DFT results

- Mn3Pb (space group P63/mmc), at 2 GPa: SevenNet-l3i5 (machine-learned potential) VRH shear modulus G 63.57 GPa, Hill Young's modulus E_H 152.8 GPa, C11 184.7 GPa, C12 71.67 GPa, C13 28.71 GPa, C33 153.6 GPa
- Ge4 Hf3 Rh4 Ti1 (space group Pm, No. 6): PET-OMat-S (machine-learned potential) E_form -0.86 eV/atom
- Cu1 Ga1 Mg4 (space group I422, No. 97), (110) in-plane biaxial strain of +2.4%: N12-SX near-Fermi-level density of states (DOS, window half-width ≈ 0.2 eV) 0.295 states/eV per atom
- carbon dioxide phase III, (010) in-plane biaxial strain of +0.75%: r2SCAN+D3(BJ) wavenumber of the lowest-lying optical phonon at the Brillouin zone centre (negative if imaginary) 57.39 1/cm
- Mg2Cd3Hg3Se2Te6 (space group P1): BEEF-vdW (remark: doubtful: it includes the strain energy of another functional's geometry) E_form -0.40 eV/atom
- Cs2LiCrH6 (space group P-3m1), spins alternating (10-11) planes: DFT-HSE06 maximum site-projected spin moment 2.123 μ_B
- omega-phase titanium: DFT-r2SCAN cell length a 4.568 Å, c-axis lattice parameter 2.824 Å, density 4.672 g cm⁻³, mean NN distance 2.700 Å, d_min(Ti–first shell) 2.637 Å, maximum first-shell bond length around titanium 2.992 Å; vs experiment: a = 4.63, c = 2.81 Å (ω); Ti (P63/mmc): density 4.5 g/cm³ (wire)
- Cr1 O6 Pb1 Sn1 Sr1 (space group F-43m, No. 216), constrained to the BaSrCrSnO6 lattice: GAM (remark: doubtful: the average over energy may be far from the value at the Fermi level itself, and can even change the other way) near-Fermi-level density of states (DOS, window half-width ≈ 0.2 eV) 0.463 states/eV per atom
- C13H16Ru (space group P-1, No. 2): rev-vdW-DF2 (remark: doubtful: the cell isn't fully relaxed) atomic volume 8.4 Å³ per atom; vs experiment: volume 8.54 Å³/atom (100 K, diffraction)
- MoReIrGe (space group F-43m): DFT (LDA) (remark: without LO-TO splitting) maximum zone-center phonon frequency (no LO-TO splitting) 217 1/cm
- Mo1 Nb1 S8 W2 (space group P3m1, No. 156): rVV10 atomic volume 18.9 Å³ per atom
- LuBiO4 (space group I41/amd): MS-PBEl electron effective mass 0.19 m_0
- Au1 Cl4 Ga1 (space group I-4, No. 82): PBEsol+U (remark: doubtful) hole conductivity effective mass (directional harmonic mean) 4.561 m_0
- Al1 Au1 Cd2 Te4 (space group I-42m, No. 121), constrained to the AgCd2AlTe4 lattice: PBE0 computed lowest direct band-gap energy E_dir 1.790 eV
- YInOSe2 (space group P4/nmm): MACE-MPA-0 (machine-learned potential) bulk modulus B 67 GPa
- Nb5 Pt3 (space group P-4m2, No. 115): PET-MAD-S 1.6 (machine-learned potential) E_form -0.50 eV/atom